First-principles data

HSE06 gives a two-dimensional crystal of ZrTiSeS3O2 (+4% in-plane biaxial strain) (remark: doubtful) a conduction band minimum below the vacuum level of 4.32 eV.
PBE gives Ca4Co4GeSi2 [Cmcm] a maximum atom-resolved spin moment of 1.140 μ_B.
PET-OMat-S (machine-learned potential) predicts that ThCr2Si2-type BaCo2As2 [I4/mmm] has a volume of 20.0 A^3/atom.
PBE gives TiPdSi2 [Pmn2_1] a volume of 14.6 A^3/atom.
MACE-MPA-0 (machine-learned potential) predicts that Sn3N4 [P31c] has a volume of 17.3 A^3/atom.
LDA predicts that CaSnCl4 [P4/nmm] (P = 4 GPa) has a conduction-band effective mass of 0.49 m₀.
PET-OMat-S (machine-learned potential) gives CoAl2O4 spinel (ε_biax = +2.4% in the (001) plane) (remark: without LO-TO splitting) a highest optical phonon frequency at Γ of 725 cm⁻¹. In experiments on unstrained CoAl2O4 (Fd-3m), the highest zone-centre phonon is 751 cm⁻¹ (powder, Raman).
PBE gives Mg5LaY4 [P4/mmm] a formation energy from the elements of -0.11 eV per atom.
PET-OMat-S (machine-learned potential) gives a two-dimensional crystal of Sn3S4Se2 (in-plane uniaxial ε = +1.5%, ⊥ shortest lattice translation) an elastic strain energy of 1.616 meV atom⁻¹ and an in-plane uniaxial stress (+ tensile, − compressive) of 0.843 N/m.
rVV10 gives orthorhombic PdS2 [Pbca] a density of states within about 0.4 eV of the Fermi energy of 0.168 states/eV per atom.
LAK gives HAlO2 [Pmn21] a calculated bandgap of 7.26 eV.
r2SCAN gives CdHg4Se5 [Imm2] a bulk modulus B of 50 GPa.
SevenNet-0+D3(BJ) (machine-learned potential) gives LiBiO2 [P-6m2] (remark: without LO-TO splitting) a highest optical phonon frequency at Γ of 339 cm⁻¹.
AM05 gives alpha-B [R-3m] a volume of 7.1 A^3/atom. As measured, it has a volume of 7.32 Å³/atom (diffraction).
PBE gives MgGeO3 [Cm] (on the lattice of MgSiO3) (remark: doubtful: the gap is so narrow that the bands may be inverted) a hole conductivity effective mass (directional harmonic mean) of 1.080 m₀.
PET-MAD-S 1.6 (machine-learned potential) gives Cs2LiInBr6 [P4/mmm] (P4/mmm site ordering, fraction of unlike pairs = 33%) a configurational energy (Fm-3m ordering taken as zero) of 63.55 meV atom⁻¹.
PET-OMAD-S (machine-learned potential) predicts that Cr3Ge [Pm-3n] (+2% biaxial strain in the (001) plane) has a volume of 11.9 A^3/atom.
PBEsol predicts that defect chalcopyrite CdAl2Se4 [I-4] (+1.6% biaxial strain in the (001) plane) has a calculated bandgap of 1.97 eV. Measurements on unstrained CdAl2Se4 (I-4) find a band gap of 3.08 eV (13 K, optical energy gap).
PBEsol predicts that HfNb7N8 [P2/m] has a density ρ of 9.194 g/cm^3, an average distance from each atom to its closest neighbor of 2.166 angstrom, an a-axis length of 5.405 angstrom, a unit-cell parameter b of 3.098 angstrom, a c-axis lattice parameter of 10.29 angstrom and a lattice angle β of the conventional cell of 99.69 °.
r2SCAN gives PrBi2O4I [P4/mmm] a calculated bandgap of 0.00 eV.
PET-OMat-S (machine-learned potential) predicts that LiAlS2 [P3m1] (ε_biax = -3% in the (0001) plane) has a lowest optical phonon frequency at Γ (imaginary shown as negative) of 20.70 cm⁻¹.
PBE gives Pb2TiNbO6 [P4/mmm] (P = 20 GPa) a dilatation ΔV/V of -8.987 %.
PBE+U predicts that Ca2VO3F [P4/nmm] has a magnetization M of 0.00 Bohr magnetons per atom.
PBEsol predicts that half-Heusler MgCuBi (ε_biax = +2.25% in the (110) plane) has a volume of 21.8 A^3/atom.